How well do first-principles methods describe SrCuF4 (I4/mcm)?

Lattice constant a: calculated: r2SCAN 5.659 Å | experiment: 5.643 Å (KBrF4 type)
Lattice constant c: calculated: r2SCAN 10.59 Å | experiment: 10.672 Å (diffraction)
Volume: calculated: r2SCAN 14.14 Å³/atom; PBE 14.82 Å³/atom; r2SCAN+U 14.12 Å³/atom; PBEsol 14.04 Å³/atom; r2SCAN+rVV10 13.92 Å³/atom; HSE06 14.38 Å³/atom; SevenNet-0 (machine-learned potential) 14.74 Å³/atom; SevenNet-l3i5 (machine-learned potential) 14.7 Å³/atom; r2SCAN+U+rVV10 13.91 Å³/atom; HSEsol 13.81 Å³/atom | experiment: 14.16 Å³/atom (diffraction)